Computed values

At the DFT-PBEsol level, Si3Se4 in C2/m shows a volume of 20.5 Å³/atom. At the PET-MAD-S 1.6 (machine-learned potential) level, Sc2Pd3Au4 in C2/m shows a volume of 17.0 Å³/atom. At the PET-OMat-S+D3(BJ) (machine-learned potential) level, monoclinic C5FeO5 in C2/c shows a volume of 15.8 Å³/atom. Experiment gives it a volume of 16.01 Å³/atom (diffraction). According to DFT (LDA), tetragonal Ir2PbB2 in I4/mmm has a volume of 13.6 Å³/atom. According to DFT-PBEsol, tetragonal PbNiBiF in P4/nmm (under uniaxial strain of +0.75% in the [001] direction) has a volume of 20.0 Å³/atom. According to r²SCAN+D3(BJ), trigonal MgSnF6 (magnesium hexafluorostannate) in P312 has a volume of 12.3 Å³/atom. According to DFT-r2SCAN, tetragonal TaNbRh6 in P4/mmm (under biaxial strain of -3% in the (001) plane) has a volume of 14.0 Å³/atom. At the DFT-PBEsol level, trigonal TaTi2SiC4 in P3m1 (under biaxial strain of -4.5% in the (10-10) plane) shows a volume of 11.9 Å³/atom. According to rev-vdW-DF2, trigonal Hf3PtSe7Te in P3m1 has a volume of 24.8 Å³/atom. At the DFT-PBEsol level, tetragonal Li3SbS4 (lithium tetrathioantimonate) in I4/mmm shows a volume of 17.2 Å³/atom. At the rVV10 level, alpha-lead monoxide in P4/nmm shows a volume of 20.8 Å³/atom. Experimentally, it has a volume of 19.83 Å³/atom (295 K, diffraction). According to DFT-PBEsol, orthorhombic SnPbGe4Si10 in Amm2 (under biaxial strain of +1.5% in the (010) plane) has a volume of 22.9 Å³/atom. According to DFT (LDA), hcp Al in P63/mmc (+1.6% uniaxial strain along [0001]) (remark: doubtful: the k-mesh, or the interpolation on it, may be too coarse) has a volume of 16.1 Å³/atom. As measured, unstrained Al (Fm-3m) has a volume of 16.60 Å³/atom (diffraction). At the DFT-PBEsol level, tetragonal PtCoGeSi in P4mm shows a volume of 13.4 Å³/atom. According to MACE-MPA-0+D3(BJ) (machine-learned potential), orthorhombic C4H10NO5Re in Pca2_1 (under 1.5 GPa pressure) has a volume of 9.2 Å³/atom. When C4H10NO5Re (Pca21) at ambient pressure is measured, the volume is 9.40 Å³/atom (100 K, diffraction). At the DFT-PBEsol level, ZnSnCl6 in R-3 shows a volume of 22.7 Å³/atom. At the DFT-r2SCAN level, monoclinic Al2W3Ni in C2 (under 8 GPa pressure) shows a volume of 14.2 Å³/atom. According to PET-OMat-S+D3(BJ) (machine-learned potential), tetragonal Li2ZnSiTe4 in I-4 has a volume of 28.1 Å³/atom. According to DFT-PBEsol, orthorhombic perovskite potassium niobium oxide (under 5 GPa pressure) has a volume of 12.4 Å³/atom. Experimentally, KNbO3 (Amm2) at ambient pressure has a volume of 12.94 Å³/atom (diffraction). According to DFT-PBEsol, orthorhombic AlIn in Amm2 has a volume of 21.3 Å³/atom. According to DFT-r2SCAN, tetragonal Ti2TaVN2 in P4mm (under biaxial strain of -1.5% in the (100) plane) has a volume of 11.7 Å³/atom. At the DFT-PBEsol level, tetragonal Pb2FeTaO6 (lead ferrotantalate) in P4/mmm (remark: not the ground state; doubtful) shows a volume of 12.5 Å³/atom. At the r²SCAN+rVV10 level, rhombohedral ZrMo3Se8 in R-3m shows a volume of 21.8 Å³/atom. At the r²SCAN+D3(BJ) level, cubic HfS2 (hafnium disulphide) in Pa-3 shows a volume of 20.2 Å³/atom. According to DFT-HSE06, tetragonal Zr4Pd5In in P4/mmm (under uniaxial strain of -1% in the [110] direction) has a volume of 18.5 Å³/atom. At the r²SCAN+D3(BJ) level, trigonal Hf4VSSe9 in P3m1 shows a volume of 24.0 Å³/atom. At the PET-OMat-S (machine-learned potential) level, tetragonal Al4TaC5 in I4/m shows a volume of 10.1 Å³/atom. According to DFT-PBEsol, HgMg2S2Te in P3m1 has a volume of 26.5 Å³/atom. According to EAM (force field), MoCo4Pt in F-43m (+1% biaxial strain in the (001) plane) has a volume of 12.7 Å³/atom. According to DFT-PBEsol, rhombohedral Ca4Se3 in R-3m (under biaxial strain of +1% in the (11-20) plane) has a volume of 28.4 Å³/atom. According to MACE-MPA-0 (machine-learned potential), tetragonal Hf2Ir2Co2GaAl in P-4m2 (under biaxial strain of -0.8% in the (001) plane) has a volume of 14.8 Å³/atom. According to DFT-PBEsol, PtAgSn6 in R-3 has a volume of 24.5 Å³/atom.